formula  space group  theory  r2SCAN gap with the coupling [eV]  experimental value
C2H7N3O3  Pna2_1  r2SCAN+SOC  3.08  -
C2H4N4O2S2  P21/c  r2SCAN+SOC  3.38  -
In2PoS4  I4/m  r2SCAN+SOC  2.02  -
C12H22N4O2  Fdd2  r2SCAN+SOC  3.04  -
CsNaCdSe2  I-4m2  r2SCAN+SOC  1.78  -
Sr2IrNbO6  Fm-3m  r2SCAN+SOC  1.70  -
NaTlO2  R-3m  r2SCAN+SOC  1.00  -
Cs2SnGeBr6  Fm-3m  r2SCAN+SOC  0.25  Cs2SnGeBr6 (alloy, Pm-3m): band gap 1.9 eV (diffuse reflectance)